Simulation summary

Compound	Symmetry	Case	Functional	Remark	Result	experiment
CdPb₅Se₃Te₃	P3m1, trigonal	-	revTPSS	doubtful: it includes the strain energy of another functional's geometry	enthalpy of formation -0.44 eV/atom	-
Pb₂AuNi	P3̄m1, trigonal	-3.6% biaxial strain parallel to (101̄0)	hybrid DFT (HSE06)	-	volume per atom 21.2 Å³/atom	-
Al₂BPAs₂	P3m1, trigonal	under 9 GPa pressure	DFT (PBEsol)	-	volume per atom 17.4 Å³/atom	-
LaPdP	F-43m	-	rSCAN	-	computed energy band gap 0.81 eV	-
AlGaInAs₃	C222₁, orthorhombic	-	evGW0@r²SCAN	-	computed minimum direct band gap 1.564 eV	-
GaIn₂AsP₂	Cm, monoclinic	-	PET-OMat-S (machine-learned potential)	-	bulk elastic modulus 40 GPa	-
CoNiTa₄	I422, tetragonal	-	DFT (PBEsol)	-	ρ_calc 15.39 g cm⁻³; nearest-neighbor distance averaged over all atoms 2.543 Å; unit-cell edge length a 6.110 Å; cell parameter along the c axis 4.865 Å; mean bond length between the Ni site and its 10 nearest neighbours 2.565 Å	-
InAlS3	C2/m	-	r²SCAN+D3(BJ)	-	enthalpy of formation -0.99 eV/atom	-
CoB	P6₃/mmc, hexagonal	in the IrB lattice	DFT (r2SCAN)	-	nearest-neighbor distance averaged over all atoms 2.121 Å; mean bond length between the Co site and its 6 nearest neighbours 2.245 Å	-
K2O	P42/mnm	-	DFT (PBEsol)	-	volume per atom 25.4 Å³/atom	K2O (Fm-3m): volume = 22.22 Å³/atom (diffraction)
TlKSrO₂	C2/m, monoclinic	-	MACE-MPA-0+D3(BJ) (machine-learned potential)	-	enthalpy of formation -1.88 eV/atom	-
GeNi3Si2	P4mm	on the lattice of PtNi3Si2	mBEEF	-	DOS near EF (about ±0.2 eV) 0.427 states/eV per atom	-